Calculated properties

We ran DFT (r2SCAN) on Mn4CaO8 [Cm, No. 8] and found that its cell volume per atom is 10.9 Å³/atom. When SrCr2UO6 [Pmn21] is calculated with DFT (r2SCAN), the cell volume per atom is 11.5 Å³/atom. When La3(CN2)4Br [P21/m] is calculated with r²SCAN+rVV10, the cell volume per atom is 15.4 Å³/atom. When Bi2ZnBa2 [Ibam, No. 72] is calculated with DFT (PBE), the cell volume per atom is 38.5 Å³/atom. As measured, it has a volume of 36.96 Å³/atom (200 K, diffraction). When BaCdC2O6 [R-3, No. 148] is calculated with r²SCANh, the cell volume per atom is 13.8 Å³/atom. We ran DFT (r2SCAN) on Rh2OsTc2 [R3m, No. 160] and found that its cell volume per atom is 13.9 Å³/atom. When cobalt(II) iodide [R-3m, No. 166] is calculated with r²SCAN+rVV10, the cell volume per atom is 30.6 Å³/atom. We ran r²SCAN+U on Pd2Mn2Rb3F12 [Pmm2, No. 25] and found that its cell volume per atom is 15.6 Å³/atom.